Simulation summary

PBE+D3(BJ) gives AgCl4In (C2/m) (biaxial ε∥ = -0.75%, (100) plane) (remark: without LO-TO splitting) a top zone-centre optical mode of 282 cm-1.
DFT (LDA) predicts that zinc blende GaN (F-43m) (remark: without LO-TO splitting) has a top zone-centre optical mode of 552 cm-1. Experiment gives it a highest zone-centre phonon of 552 cm⁻¹.
GFN1-xTB (tight binding) gives rhombohedral graphite (C) (remark: without LO-TO splitting) a top zone-centre optical mode of 1500 cm-1. In experiments on C (diamond, Fd-3m), the highest zone-centre phonon is 1332 cm⁻¹ (single crystal, Raman).
DFT (PBEsol) predicts that ordered AlSb0.5As0.5 (P-4m2) (remark: without LO-TO splitting) has a top zone-centre optical mode of 353 cm-1.
MACE-MPA-0+D3(BJ) (machine-learned potential) gives ordered In1.5Al0.5O3 (R3) (remark: without LO-TO splitting) a top zone-centre optical mode of 626 cm-1.
MACE-MPA-0 (machine-learned potential) gives KLaO6Ti2 (Amm2) (remark: without LO-TO splitting) a top zone-centre optical mode of 740 cm-1.
Buckingham (force field) predicts that anatase O2Ti ((110)-plane biaxial strain: -3%, cell clamped out of plane) (remark: without LO-TO splitting) has a top zone-centre optical mode of 925 cm-1. Experimentally, unstrained O2Ti (anatase, I41/amd) has a highest zone-centre phonon of 639 cm⁻¹ (powder, Raman).
PET-OMAD-S (machine-learned potential) gives Cl3K4P3 (Cm) (remark: doubtful: it relaxed to a cell whose proportions differ from the given one's by over 8%; without LO-TO splitting) a top zone-centre optical mode of 813 cm-1.
SevenNet-l3i5+D3(BJ) (machine-learned potential) predicts that AlGa2N6Sc3 (Cm) (remark: without LO-TO splitting) has a top zone-centre optical mode of 717 cm-1.
DFT (PBEsol) predicts that Cu3InO2 (R-3m) (biaxial ε∥ = +2.4%, (0001) plane) (remark: without LO-TO splitting) has a top zone-centre optical mode of 628 cm-1.
DFT (r2SCAN) gives AuB2C2Li (P-3m1) (remark: without LO-TO splitting) a top zone-centre optical mode of 786 cm-1.
DFT (PBEsol) gives AsIn6P4Sb (Cm) (remark: without LO-TO splitting) a top zone-centre optical mode of 323 cm-1.
DFT (r2SCAN) gives NbN (Fm-3m) (at 4 GPa) (remark: without LO-TO splitting) a top zone-centre optical mode of 400 cm-1.
DFT (PBE) predicts that rock-salt ScN (Fm-3m) (-2.25% biaxial strain in the (001) plane, other dimensions held) (remark: without LO-TO splitting) has a top zone-centre optical mode of 359 cm-1. When ScN (Fm-3m) is measured, the highest zone-centre phonon is 340.7 cm⁻¹ (film, spectroscopic ellipsometry).
optB88-vdW predicts that NbP (I41md) (pressure: 6 GPa) (remark: without LO-TO splitting) has a top zone-centre optical mode of 398 cm-1. When NbP (I41md) at ambient pressure is measured, the highest zone-centre phonon is 391 cm⁻¹ (single crystal, Raman at room temperature).
DFT (LDA) gives a sheet of WTe2 (remark: without LO-TO splitting) a top zone-centre optical mode of 245 cm-1.
DFT (PBE) predicts that L10 NiZn (P4/mmm) (+1% uniaxial strain along [110], other dimensions held) (remark: without LO-TO splitting) has a top zone-centre optical mode of 244 cm-1.
DFT (PBE) gives MgNiO2 (C2/m) (remark: doubtful; without LO-TO splitting) a top zone-centre optical mode of 543 cm-1.
rigid-ion Morse (force field) gives ilmenite-type O3TiZn (R-3) (remark: without LO-TO splitting) a top zone-centre optical mode of 799 cm-1.
GFN1-xTB (tight binding) predicts that 4H-GeC (P63mc) (-1% biaxial strain in the (0001) plane) (remark: without LO-TO splitting) has a top zone-centre optical mode of 691 cm-1.
DFT (PBE) gives Al3LaNi (I4mm) (remark: without LO-TO splitting) a top zone-centre optical mode of 306 cm-1.
SevenNet-l3i5 (machine-learned potential) predicts that Cr6N2RhRu (P4/mmm) (remark: without LO-TO splitting) has a top zone-centre optical mode of 810 cm-1.
PET-OMat-S (machine-learned potential) gives ordered Sn0.2Si0.8 (R3m) (remark: without LO-TO splitting) a top zone-centre optical mode of 474 cm-1.
PET-OMat-S (machine-learned potential) predicts that Li2TaTe2 (P-4m2) (remark: doubtful: it relaxed to a cell whose proportions differ from the given one's by over 8%; without LO-TO splitting) has a top zone-centre optical mode of 355 cm-1.
SevenNet-l3i5 (machine-learned potential) predicts that WRe (Cmmm) (+2% biaxial strain in the (100) plane, other dimensions held) (remark: without LO-TO splitting) has a top zone-centre optical mode of 193 cm-1.
DFT (PBEsol) predicts that hcp Cd (P63/mmc) (biaxial ε∥ = -4.5%, (0001) plane) (remark: without LO-TO splitting) has a top zone-centre optical mode of 93 cm-1.
DFT (PBEsol) predicts that Ce2O6Sn (P-3m1) (remark: without LO-TO splitting) has a top zone-centre optical mode of 512 cm-1.
SevenNet-0 (machine-learned potential) predicts that Br2CsI2Rb3 (I4/mmm) (remark: without LO-TO splitting) has a top zone-centre optical mode of 80 cm-1.
MACE-MPA-0 (machine-learned potential) gives AuCTi3 (Pm-3m) (remark: without LO-TO splitting) a top zone-centre optical mode of 460 cm-1.
SevenNet-l3i5+D3(BJ) (machine-learned potential) gives GeHfO4 (P2/c) (remark: without LO-TO splitting) a top zone-centre optical mode of 833 cm-1.
SevenNet-l3i5 (machine-learned potential) gives Ba2F6Sr (P-3m1) (remark: without LO-TO splitting) a top zone-centre optical mode of 303 cm-1.
MACE-MPA-0 (machine-learned potential) gives CMn2ReSn (P4/mmm) (remark: without LO-TO splitting) a top zone-centre optical mode of 478 cm-1.